{"compound": "Hg2Zn4TeSSe4", "space_group": "C2", "method": "DFT-PBEsol", "polycrystalline longitudinal elastic wave velocity vl [km s⁻¹]": 3.723, "transverse elastic wave velocity in the polycrystal [km s⁻¹]": 1.868, "Debye temperature ΘD from the average sound velocity [K]": 214.4}
{"compound": "PbSi3CGe3", "space_group": "Amm2", "system": "+2.25% biaxial strain in the (010) plane", "method": "DFT-PBEsol", "N(E) within ~0.2 eV of EF [states/eV per atom]": 0.291, "energy relative to the unstrained structure [meV per atom]": 4.107, "mean in-plane stress σ∥ (positive = tensile) [GPa]": 1.621}
{"compound": "MoW5", "space_group": "P-3m1, trigonal", "system": "lattice fixed to that of Ta5Mo", "method": "DFT-r2SCAN", "ρλ product along [001] [10⁻¹⁶ Ω m²]": 9.666}
{"compound": "Sc2Ga2AlN5", "space_group": "R3m", "method": "DFT-PBEsol", "atomic volume [Å^3/atom]": 9.9}
{"compound": "B11 AuTi", "space_group": "P4/nmm, tetragonal", "system": "+0.8% [001] uniaxial strain", "method": "rev-vdW-DF2", "atomic volume [Å^3/atom]": 16.8, "experiment": "unstrained AuTi (Pm-3m): volume 17.23 Å³/atom (diffraction)"}
{"compound": "BGa4P4Sb", "space_group": "R3m, rhombohedral", "system": "at 3 gigapascals", "method": "DFT-PBEsol", "remark": "without LO-TO splitting", "highest Γ-point phonon frequency [1/cm]": 561}
{"compound": "Al2GaIn3P6", "space_group": "C2/m, monoclinic", "method": "DFT (LDA)", "remark": "doubtful: it includes the strain energy of another functional's geometry", "formation energy from the elements [eV/atom]": -0.14}
{"compound": "Au4HfMn", "space_group": "C2/m, monoclinic", "system": "shear strain of +4.5% between the [010] and [100] directions", "method": "OFR2", "N(E) within ~0.2 eV of EF [states/eV per atom]": 0.353, "DOS spin polarization near EF [%]": 22.00, "largest on-site spin moment [μB]": 4.108}